Na4Cu(P3O9)2·4H2O (P-1): calculated and measured properties

Volume: calculated: r2SCAN meta-GGA 10.85 Å³/atom; r2SCAN+U 10.84 Å³/atom | lab: 11.08 Å³/atom (diffraction); 11.05 Å³/atom (diffraction)